{"formula": "rhombohedral KOsF6 (14-50)", "sg": "R-3, #148", "xc": "DFT-r2SCAN", "surface energy [J m-2]": 0.1}
{"formula": "monoclinic CaV4O6", "sg": "P21/m, #11", "case": "element: O", "xc": "r²SCAN+U, harmonic", "lowest optical phonon frequency at Γ from r2SCAN+U (negative if imaginary) [1/cm]": -87, "r2SCAN+U maximum zone-center phonon frequency without the nonanalytic correction [1/cm]": 574, "wavenumber of the softest cell-doubling mode from r²SCAN+U (negative when imaginary) [1/cm]": -255, "largest imaginary phonon frequency (r2SCAN+U, reported as negative, 0 if none) [1/cm]": -255, "highest r2SCAN+U phonon frequency [1/cm]": 597}
{"formula": "hexagonal AsF5", "sg": "P63/mmc, #194", "xc": "r²SCAN+D4", "formation energy from the elements [eV per atom]": -2.2}
{"formula": "orthorhombic TiGeTe4", "sg": "Cmc21, #36", "xc": "r²SCAN+rVV10", "r2SCAN Boltzmann-transport lattice thermal conductivity κ_l along the best-conducting direction at room temperature [W m⁻¹ K⁻¹]": 6.25}
{"formula": "tetragonal Tb2Ti2O5S2", "sg": "I4/mmm, #139", "xc": "DFT-HSE06", "remark": "4f levels left out", "calculated smallest direct gap [eV]": 1.88}
{"formula": "rhombohedral MgSnO3", "sg": "R3c, #161", "case": "gap: G0W0", "xc": "G0W0 from r²SCAN", "calculated G0W0 direct quasiparticle gap [eV]": 5.06}
{"formula": "orthorhombic Ta3O7F", "sg": "Cmmm, #65", "xc": "BSE on r²SCAN", "linear dichroism in O K-edge XAS [Mb]": 2.52, "E_CBM − E_peak for the first O K-edge XANES peak (BSE) [eV]": -0.2}
{"formula": "tetragonal BaMg2Pb2", "sg": "P4/nmm, #129", "xc": "DFT-r2SCAN", "mean atomic volume [A^3/atom]": 31, "experimental value": "volume 30.27 Å³/atom (diffraction)"}
{"formula": "Ga4GeSb2Te", "sg": "I-42m", "xc": "HSE06 with spin-orbit coupling", "energy gap E_g from HSE06 with spin-orbit interaction [eV]": 0.69, "E_inv (HSE06, negative for inverted bands) [eV]": 0.75}
{"formula": "cubic Ca6HfO8", "sg": "Fm-3m, #225", "xc": "DFT-r2SCAN", "lattice thermal conductivity along the a axis at room temperature from the Boltzmann transport equation with r2SCAN [W m⁻¹ K⁻¹]": 7.54, "b-axis κ_l at room temperature obtained by solving the BTE with the r²SCAN functional [W m⁻¹ K⁻¹]": 7.54, "c-axis κ_lat at room temperature from first-principles Boltzmann transport (r²SCAN) [W m⁻¹ K⁻¹]": 7.54, "phonon MFP at 50% of cumulative κ_L at room temperature from the Boltzmann transport equation with r2SCAN [nm]": 52.7, "r2SCAN-BTE orientationally averaged lattice thermal conductivity at room temperature in the isotopically pure limit [W m⁻¹ K⁻¹]": 7.60, "r2SCAN BTE 4ph share of heat-carrying phonon scattering at room temperature [%]": 4.0}
{"formula": "orthorhombic ErWC2", "sg": "Pnma, #62", "xc": "DFT-r2SCAN", "remark": "4f moments left out", "net magnetization [μB per atom]": 0.0}
{"formula": "rhombohedral PaV3O6", "sg": "R3, #146", "xc": "HSE06 with independent particles, at long wavelengths", "long-wavelength birefringence in the independent-particle approximation with HSE06 bands": 0.433, "n(0) (HSE06, IPA)": 2.53}
{"formula": "orthorhombic Na5AsSe4Br2", "sg": "Amm2, #38", "xc": "r²SCAN with independent particles and HSE06's gap, where absorption reaches 1 per μm", "remark": "0.58 eV above the gap", "absorption onset (α = 1 μm⁻¹) [eV]": 2.76}
{"formula": "Mn5Ga2Si", "sg": "I4/mmm", "case": "(114) surface", "xc": "DFT-r2SCAN", "vacuum work function [eV]": 4.5}
{"formula": "orthorhombic GaO", "sg": "Imm2, #44", "xc": "DD-RSH-CAM with spin-orbit coupling", "calculated energy by which the lowest direct gap exceeds the band gap with the DD-RSH-CAM functional [eV]": 0.03}
{"formula": "monoclinic Cu2GeS3", "sg": "Cc", "xc": "an independent-particle absorption spectrum (r²SCAN, shifted to HSE06's gap)", "Δn(ω→0) in the IPA": 0.117, "spread in the absorption edge across light polarizations [eV]": 0.12, "index of refraction n(λ → ∞) at the independent-particle level": 3.08, "ion-clamped dielectric constant within the independent-particle approximation (IPA)": 9.47, "calculated energy of the absorption threshold above the fundamental gap [eV]": 0.05}
{"formula": "tetragonal AgCd2GaS4", "sg": "I-42m, #121", "xc": "DFT-HSE06", "formation energy from the elements [eV per atom]": -0.7}
{"formula": "Cu2Al2SeS3", "sg": "C2", "xc": "r²SCANh", "static ε_r": 8}
{"formula": "AgCuCdSiTe4", "sg": "I-4", "xc": "DFT-r2SCAN", "formation energy from the elements [eV per atom]": -0.2}
{"formula": "minrecordite (CaZn(CO3)2)", "case": "(10-14) facet", "xc": "DFT-r2SCAN", "surface energy [J m-2]": 0.5}
{"formula": "monoclinic KSb", "sg": "P21/c, #14", "xc": "an optimally tuned hybrid with spin-orbit coupling", "calculated VBM–CBM gap [eV]": 1.4, "experimental value": "band gap 0.9 eV"}
{"formula": "tetragonal AgInSnSe4", "sg": "I-4, #82", "xc": "DFT-r2SCAN", "ion-clamped dielectric constant (r²SCAN)": 7.87}
{"formula": "chalcopyrite CuAlSe2", "case": "donors: 5, acceptors: 5, bias: 0.3, share: 33", "xc": "Kwant, on bands from HSE06's form (at 33% exact exchange) with spin-orbit coupling", "tunnelling current at a reverse bias of 0.3 V [log₁₀ of A/cm²]": -0.5, "tunnelling resistance at zero bias [log₁₀ of Ω cm²]": 1.2, "peak tunnelling current density under forward bias [log₁₀ of A/cm²]": -2.9}
{"formula": "monoclinic NaH3Se2O6", "sg": "P21/c, #14", "xc": "r²SCAN+rVV10", "formation energy from the elements [eV per atom]": -1.1, "experimental value": "formation enthalpy -1316.6 kJ/mol (single crystal, 298.15 K, solution/reaction calorimetry)"}